Computed values

| Crystal | Space group | System | Theory | Remark | Calculated minimum vertical band gap [eV] | experiment |
|---|---|---|---|---|---|---|
| trigonal Ge2Ga2O5 | P-3m1, #164 | 1 GPa | GW (G0W0@PBE) | - | 1.399 | - |
| hexagonal indium phosphide | P63mc, #186 | at the lattice parameters of InAs | HSE03 | - | 0.650 | InP (P63mc): band gap = 1.42 eV (nanostructure, 300 K, photoluminescence) |
| rhombohedral Li2TiMoO6 (lithium titanium molybdenum oxide) | R3, #146 | - | DFT-PBEsol | - | 2.766 | - |
| tetragonal W3MoO12 (tungsten molybdenum oxide) | P4, #75 | biaxially strained by -2% in the (001) plane | r2SCAN+rVV10 | - | 1.343 | - |
| hexagonal Li8GeO6 | P63cm, #185 | - | PBE0@PBE | - | 6.180 | - |
| InScO3 | P63/mmc | on the lattice of InGaO3 | DFT-PBE | - | 3.245 | - |
| trigonal MoWS3Se | P3m1, #156 | - | GFN1-xTB (tight binding) | doubtful: it relaxed to a cell whose proportions differ from the given one's by over 8% | 0.798 | - |
| trigonal GaB5P6 | P31m, #157 | - | HSE06@PBE | - | 1.838 | - |
| Au2BiScO4 | P-3m1 | -1.5% biaxial strain in the (0001) plane | DFT-HSE06 | - | 2.678 | - |
| CdPO3 | R3 | +1.2% uniaxial strain along [0001] | DFT-PBEsol | - | 1.615 | - |
| monoclinic InB2N2Sb | Cm, #8 | - | PBE+D4 | doubtful: the gap is so narrow that the bands may be crossed or inverted | 0.369 | - |
| tetragonal SnBaCs2Br2Cl4 | I4/mmm, #139 | at the lattice parameters of Cs2PbSnBr2Cl4 | LAK | - | 3.553 | - |